First-principles data

We ran r²SCAN on AgF2 (silver(II) fluoride) (P21/c, monoclinic) (+1% (001) biaxial strain, out-of-plane dimension fixed) (remark: without LO-TO splitting) and found that its ω_max(Γ) is 469 cm⁻¹.

We ran r²SCAN on Tl2MnCl5Br (I4mm, tetragonal) (remark: without LO-TO splitting) and found that its ω_max(Γ) is 343 cm⁻¹.

When MgNi2Cu3 (P6/mmm, hexagonal) is calculated with PET-OMat-S (machine-learned potential) (remark: without LO-TO splitting), the ω_max(Γ) is 350 cm⁻¹.

We ran r²SCAN on ScRhPtAu (Pmmm) (remark: without LO-TO splitting) and found that its ω_max(Γ) is 228 cm⁻¹.

We ran Stillinger-Weber (force field) on Hg2Zn4S5Se (R3m, rhombohedral) (remark: without LO-TO splitting) and found that its ω_max(Γ) is 454 cm⁻¹.

We ran LDA on InGa2Te2 (R3m, rhombohedral) (remark: without LO-TO splitting) and found that its ω_max(Γ) is 145 cm⁻¹.

When MnAu2 (Immm) is calculated with GGA-PBEsol (remark: without LO-TO splitting), the ω_max(Γ) is 189 cm⁻¹.

We ran GGA-PBEsol on Ti2TaNbCu8 (C2/m) (-2% biaxial strain in the (010) plane) (remark: without LO-TO splitting) and found that its ω_max(Γ) is 309 cm⁻¹.

When La2RuSe (P4/mmm) is calculated with GGA-PBEsol (remark: without LO-TO splitting), the ω_max(Γ) is 210 cm⁻¹.

When InGa4P2Sb3 (R3m, rhombohedral) (pressure: 1 GPa) is calculated with GGA-PBEsol (remark: without LO-TO splitting), the ω_max(Γ) is 353 cm⁻¹.

When ZnS (P3m1) is calculated with PET-MAD-S 1.6 (machine-learned potential) (remark: without LO-TO splitting), the ω_max(Γ) is 344 cm⁻¹. In the lab, ZnS (F-43m) shows a highest zone-centre phonon of 276.9 cm⁻¹ (inelastic neutron scattering at room temperature).

When K2YO6I (Fm-3m, cubic) (+3% isotropic strain within the (001) plane) is calculated with rVV10 (remark: without LO-TO splitting), the ω_max(Γ) is 711 cm⁻¹.

We ran GGA-PBEsol on ordered Cd0.75Hg0.25Te (Pm, monoclinic) (remark: without LO-TO splitting) and found that its ω_max(Γ) is 152 cm⁻¹.

When RhCo2Sn (P4/mmm, tetragonal) is calculated with MACE-MPA-0 (machine-learned potential) (remark: without LO-TO splitting), the ω_max(Γ) is 209 cm⁻¹.

We ran HSE on antiperovskite Ca3SnO (Pm-3m) (+0.75% biaxial strain in the (111) plane) (remark: without LO-TO splitting) and found that its ω_max(Γ) is 286 cm⁻¹.

We ran GGA-PBEsol on MgCu2SnSe4 (I-4) (+3% shear strain between [110] and [001]) (remark: without LO-TO splitting) and found that its ω_max(Γ) is 281 cm⁻¹.

We ran r²SCAN on La2Pd2O5 (P42/m, tetragonal) (remark: without LO-TO splitting) and found that its ω_max(Γ) is 564 cm⁻¹.

When corundum vanadium(III) oxide (R-3c, rhombohedral) (-1% isotropic strain within the (10-10) plane) is calculated with MACE-MPA-0 (machine-learned potential) (remark: without LO-TO splitting), the ω_max(Γ) is 653 cm⁻¹.

We ran HSE on Cd4MgS4Se (R3m, rhombohedral) (remark: without LO-TO splitting) and found that its ω_max(Γ) is 367 cm⁻¹.

We ran LDA on Hf2MoPd (Fm-3m) (remark: without LO-TO splitting) and found that its ω_max(Γ) is 196 cm⁻¹.

When Co2HfGa (P4/mmm, tetragonal) (-1.5% isotropic strain within the (001) plane) is calculated with MACE-MPA-0 (machine-learned potential) (remark: without LO-TO splitting), the ω_max(Γ) is 191 cm⁻¹.

When Al5N2P2As (R3m, rhombohedral) is calculated with GGA-PBEsol (remark: without LO-TO splitting), the ω_max(Γ) is 698 cm⁻¹.

We ran optB88-vdW on W3Ir (Pm-3n) (remark: without LO-TO splitting) and found that its ω_max(Γ) is 230 cm⁻¹.

We ran r2SCAN+D3(BJ) on AsP (P-3m1) (at 2 GPa) (remark: without LO-TO splitting) and found that its ω_max(Γ) is 427 cm⁻¹.